Simulation summary

We ran HSEsol on Ag2CdGeSe3Te (Cm) (+0.8% biaxial strain in the (010) plane) and found that its theoretical minimum direct band gap is 0.620 eV, its strain energy E<sub>s</sub> is 0.886 meV/atom and its mean in-plane stress (negative in compression) is 0.661 GPa. We ran SCAN on Sn<sub>5</sub>Ge<sub>2</sub>Si<sub>3</sub> (Imm2) (-2.4% (100) biaxial strain, out-of-plane dimension fixed) and found that its near-Fermi-level density of states (DOS, window half-width ≈ 0.2 eV) is 0.095 states/eV per atom. When Rb2MoI4Br2 (I4/mmm, No. 139) is calculated with LDA, the near-Fermi-level density of states (DOS, window half-width ≈ 0.2 eV) is 0.481 states/eV per atom, the spin polarisation near the Fermi level is 99.67 % and the highest spin magnetic moment among all atomic sites is 1.702 Bohr magnetons. We ran PET-OMAD-S (machine-learned potential) on Pd<sub>2</sub>VMg (P4/mmm) and found that its stiffness matrix element C44 is 89.23 GPa, its ν<sub>H</sub> is 0.294, its polycrystalline longitudinal elastic wave velocity v<sub>l</sub> is 5.286 km/s, its transverse acoustic velocity v<sub>T</sub> in polycrystalline form is 2.853 km/s and its θ<sub>D</sub> from elastic constants is 388.5 K. We ran LDA on CdRhHf<sub>4</sub> (P4/mmm) and found that its near-Fermi-level density of states (DOS, window half-width ≈ 0.2 eV) is 0.682 states/eV per atom. When Ag<sub>2</sub>Au<sub>3</sub>Ba (P6/mmm) is calculated with r²SCAN (remark: doubtful; without LO-TO splitting), the ω<sub>max</sub>(Γ) is 171 cm⁻¹. We ran r²SCAN on BiLiRb<sub>2</sub> (Cmcm) (remark: doubtful) and found that its hole effective mass (harmonic mean over directions) is 2.503 mₑ. We ran optB88-vdW on TiZr<sub>2</sub>Mg (P4/mmm) (remark: without LO-TO splitting) and found that its ω<sub>max</sub>(Γ) is 246 cm⁻¹. When MoGa (Cmcm) is calculated with HSE06 (remark: without LO-TO splitting), the ω<sub>max</sub>(Γ) is 274 cm⁻¹. When YMg<sub>2</sub>Si<sub>2</sub> (P4/mmm) is calculated with PET-OMAD-S (machine-learned potential), the stiffness matrix element C44 is 36.14 GPa, the ν<sub>H</sub> is 0.234, the polycrystalline longitudinal elastic wave velocity v<sub>l</sub> is 6.366 km/s, the transverse acoustic velocity v<sub>T</sub> in polycrystalline form is 3.752 km/s and the θ<sub>D</sub> from elastic constants is 458.7 K. We ran rVV10 on SnZrS<sub>2</sub>Te<sub>2</sub> (P3m1) and found that its V/N is 28.0 Å³/atom. We ran PBEsol+SOC on Ni<sub>2</sub>FeTa (I4/mmm) and found that its theoretical bandgap is 0.00 eV. We ran PBEsol on Ga<sub>2</sub>CuLa (R-3m) and found that its ρ<sub>0λ</sub> averaged over transport directions is 14.10 10⁻¹⁶ Ω m², its basal-plane resistivity scaling figure of merit (ρ<sub>0λ</sub>) is 12.23 10⁻¹⁶ Ω m², its c-axis resistivity–mean free path product is 20.29 10⁻¹⁶ Ω m², its ν<sub>H</sub> is 0.264, its polycrystalline longitudinal elastic wave velocity v<sub>l</sub> is 4.490 km/s and its transverse acoustic velocity v<sub>T</sub> in polycrystalline form is 2.542 km/s. When IrZr (Cmcm) is calculated with r²SCAN, the near-Fermi-level density of states (DOS, window half-width ≈ 0.2 eV) is 0.708 states/eV per atom. When CdGaAsSe (R3m) is calculated with r²SCAN, the CBM effective mass is 0.05 mₑ. When Al<sub>2</sub>Ga<sub>5</sub>As<sub>4</sub>Sb<sub>3</sub> (R3m) (-1.5% (10-10) biaxial strain, out-of-plane dimension fixed) is calculated with SevenNet-0 (machine-learned potential), the strain energy E<sub>s</sub> is 4.316 meV/atom and the mean in-plane stress (negative in compression) is -1.820 GPa. When CrZnF<sub>6</sub> (R-3) (+1.2% strain applied along the [0001] axis) is calculated with MACE-MPA-0 (machine-learned potential), the V/N is 13.7 Å³/atom. We ran PET-OMAD-S (machine-learned potential) on Pb<sub>2</sub>ZnCdAs<sub>4</sub> (I-4) (constrained to the CdZnPb<sub>2</sub>Sb<sub>4</sub> lattice) and found that its lowest Γ-point phonon frequency excluding acoustic modes (imaginary reported as negative) is 45.43 cm⁻¹. When Ag<sub>2</sub>SbAlSe<sub>4</sub> (I-4) is calculated with BEEF-vdW, the CBM effective mass is 0.84 mₑ. We ran MACE-MPA-0 (machine-learned potential) on NiInSb (F-43m) (remark: without LO-TO splitting) and found that its ω<sub>max</sub>(Γ) is 149 cm⁻¹. When wurtzite ZnS (P63mc) (+1% biaxial strain in the (10-10) plane) is calculated with HSE06, the theoretical bandgap is 3.32 eV. In the lab, unstrained ZnS (P63mc) shows a band gap of 3.87 eV. When Zr<sub>3</sub>LuN<sub>4</sub> (Pm-3m) is calculated with LAK, the near-Fermi-level density of states (DOS, window half-width ≈ 0.2 eV) is 0.279 states/eV per atom. We ran PBEsol on SnBa<sub>2</sub>O<sub>4</sub> (P2<sub>1</sub>/m) and found that its CBM effective mass is 0.46 mₑ. When Fe<sub>5</sub>W<sub>3</sub> (P4/mmm) (4.5 GPa) is calculated with HSE06, the theoretical bandgap is 0.00 eV.